When RhNiSrSi₂ (I4̄m2) is calculated with DFT-r2SCAN, the bulk modulus is 71.6 GPa.
We ran r²SCAN+rVV10 on BaAg2GeTeS3 (P1) and found that its bulk modulus is 31.9 GPa.
When Pd₅TiSi (P4/mmm) is calculated with DFT-r2SCAN, the bulk modulus is 189 GPa.
We ran DFT-r2SCAN on Ca₅O₁₄P₃ (P6₃/m) and found that its bulk modulus is 88.5 GPa.
We ran r²SCAN+rVV10 on C₁₂H₁₁ClN₂O (P2₁) and found that its bulk modulus is 9.0 GPa.
We ran DFT-r2SCAN on HfInF₅ (P2₁/c) and found that its bulk modulus is 30.9 GPa.
When C₄H₅DyN₂O₇S (P2₁/c) is calculated with r²SCAN+rVV10, the bulk modulus is 41.4 GPa.
When LaCrO4F (C2/m) is calculated with DFT-r2SCAN, the bulk modulus is 55.5 GPa.
We ran DFT-r2SCAN on AgHf₂P₃O₁₂ (R3̄c) and found that its bulk modulus is 124 GPa.
We ran DFT-r2SCAN on Cs₂S₂O₃·H₂O (C2/m) and found that its bulk modulus is 19.0 GPa.
We ran DFT-r2SCAN on Bi₈La₁₀O₂₇ (P1) and found that its bulk modulus is 59.4 GPa.
We ran r²SCAN+rVV10 on PtLa₆P₂S₃ (C2/m) and found that its bulk modulus is 78.0 GPa.
We ran DFT-r2SCAN on AlLuO₃ perovskite and found that its bulk modulus is 221 GPa.
We ran DFT-r2SCAN on FeCo3P4 (Pm) and found that its bulk modulus is 210 GPa.
When hexagonal Laves phase Os₂Yb is calculated with DFT-r2SCAN, the bulk modulus is 217 GPa.
We ran r²SCAN+rVV10 on In₂ZnSeS₃ (P2/m) and found that its bulk modulus is 40.9 GPa.
We ran DFT-r2SCAN on YBO₃ (P1̄) and found that its bulk modulus is 89.8 GPa. When YBO3 (monoclinic pseudo-vaterite, C2/c) is measured, the bulk modulus is 164 GPa (high-pressure powder XRD).
We ran DFT-r2SCAN on Mo₆BaS₈ (R3̄) and found that its bulk modulus is 60.1 GPa.
We ran DFT-r2SCAN on Au₂ScLa₂ (P4/mbm) and found that its bulk modulus is 67.7 GPa.
When Sc6AgTe2 (P-62m) is calculated with DFT-r2SCAN, the bulk modulus is 74.4 GPa.
When Bi₅Ba₅O₁₃ (C2) is calculated with DFT-r2SCAN, the bulk modulus is 48.0 GPa.
When Y5Ru2In (I4/mcm) is calculated with DFT-r2SCAN, the bulk modulus is 58.6 GPa.
We ran DFT-r2SCAN on OsCuBa₂O₆ (I4/mmm) and found that its bulk modulus is 119 GPa.
When Au₈Ni (I4/mmm) is calculated with DFT-r2SCAN, the bulk modulus is 155 GPa.
When Sc₃Si₂ (P4/mbm) is calculated with DFT-r2SCAN, the bulk modulus is 94.5 GPa.
When HoCuW2O8 (P2/c) is calculated with DFT-r2SCAN, the bulk modulus is 86.8 GPa.
We ran r²SCAN+rVV10 on ZnAgBa₂N (P2₁/m) and found that its bulk modulus is 30.5 GPa.
We ran DFT-r2SCAN on Cr2Ru (Fd-3m) and found that its bulk modulus is 273 GPa.
When NiCoLa₂Si₄ (Amm2) is calculated with DFT-r2SCAN, the bulk modulus is 109 GPa.
When SnP2O7 (P21/c) is calculated with DFT-r2SCAN, the bulk modulus is 43.5 GPa.
We ran DFT-r2SCAN on Zn₄Pt₅Zr (P4/mmm) and found that its bulk modulus is 186 GPa.
When Ti₂Y₂SiO₉ (C2/m) is calculated with DFT-r2SCAN, the bulk modulus is 159 GPa.